At the DFT (PBEsol) level, Cl3CsCu2 (space group Cmcm) shows an atomic volume of 25 A^3/atom. In experiments on it, the volume is 26.32 Å³/atom (diffraction). According to DFT (PBE), delta-gallium oxide (at p = 20 GPa) has an atomic volume of 10 A^3/atom. In experiments on Ga2O3 (C2/m) at ambient pressure, the volume is 10.44 Å³/atom (273 K, diffraction).